Simulation summary

We ran PBEsol on Al2NP [R3m] and found that its V/N is 14.9 A^3/atom.
Experiment gives unstrained BaFe2As2 (I4/mmm) a volume of 20.43 Å³/atom (293 K, diffraction). We ran PBE on tetragonal BaFe₂As₂ [I4/mmm] (uniaxial strain ∥ [001]: +0.8%) and found that its V/N is 20.3 A^3/atom.
When ScGaAl₂N₄ [Pm] is calculated with GW (G₀W₀@PBE), the calculated Eg^dir is 4.604 eV.
We ran LDA on MgSnS₂ [P4mm] and found that its V/N is 22.8 A^3/atom.
When cubic Cs3Sb [Fm-3m] (+2.4% biaxial strain in the (110) plane, other dimensions held) is calculated with PET-OMAD-S (machine-learned potential), the wavenumber of the lowest-lying optical phonon at the Brillouin zone centre (negative if imaginary) is 36.66 cm-1.
When a two-dimensional crystal of SnCdO₂ is calculated with PBEsol, the calculated Eg^dir is 2.582 eV.
We ran PBE on Ag4Bi [Ccce] (at 1 GPa) and found that its V/N is 21.7 A^3/atom.
When Cu₂InGaO₄ [C2/m] is calculated with PBEsol, the V/N is 12.3 A^3/atom.
When VMoCo₂Si₂ [Pmn2₁] (+1.5% (001) biaxial strain) is calculated with PBEsol (remark: doubtful), the E_strained − E_unstrained is 7.135 meV/atom.
When ScTe [P6₃/mmc] (uniaxial strain ∥ [0001]: +2%) is calculated with r2SCAN, the strain averaged over the two transverse directions is -0.779 %.
We ran HSE06@PBE on antifluorite Li2Te [Fm-3m] and found that its calculated bandgap is 3.11 eV.
When CoCd [P-6m2] is calculated with PBEsol, the V/N is 14.7 A^3/atom.
When SnSi₅C₄Ge₂ [R3] is calculated with HSE06@PBE, the calculated bandgap is 1.22 eV.
We ran PBE on CoNiC2O6 [R-3] and found that its ΔHf is -1.14 eV atom⁻¹.
When ZrCuSi₂ [P4/nmm] (-1% (001) biaxial strain) is calculated with PBE, the a-axis lattice constant is 3.673 Å, the lattice parameter c is 9.170 Å, the density is 5.664 g/cm³, the avg. NN distance rNN is 2.540 Å, the distance from zirconium to the closest atom in its first coordination shell is 2.742 Å and the maximum distance from Zr to its first-shell neighbors is 3.056 Å.
When Nb₂CSi [Pmmn] is calculated with PBE, the V/N is 14.3 A^3/atom.
When a two-dimensional crystal of CoNbS₄ is calculated with HSE06 (remark: doubtful: the step to a band edge, which was taken from another method's bands, may not hold here), the ionisation energy is 6.07 eV.
When HfVSi4 [Amm2] (at 10 GPa) is calculated with SevenNet-0 (machine-learned potential), the V/N is 13.9 A^3/atom.
We ran mBJ on Zn₄STe₂Se [Pmm2] and found that its direction-averaged hole mass mh (harmonic mean) is 0.370 mₑ.
When Sc₄In₃YN₈ [Pm] (+1.6% (001) biaxial strain) is calculated with revTPSS, the E_strained − E_unstrained is 6.862 meV/atom and the mean in-plane stress (negative in compression) is 6.269 GPa.
We ran AM05 on VMoN₂ [P6₃/mmc] and found that its ΔHf is -1.16 eV atom⁻¹.
We ran PBEsol on Zn5STe4 [R3m] (-1.2% biaxial strain in the (0001) plane) and found that its V/N is 25.7 A^3/atom.
We ran PBE+D3(BJ) on ZnCl₂ [R-3m] (1 GPa) and found that its wavenumber of the lowest-lying optical phonon at the Brillouin zone centre (negative if imaginary) is 126.2 cm-1 and its average high-frequency dielectric constant is 3.674.
When ordered Ga₀.₆Al₀.₄P [R3m] is calculated with r2SCAN, the V/N is 20.4 A^3/atom.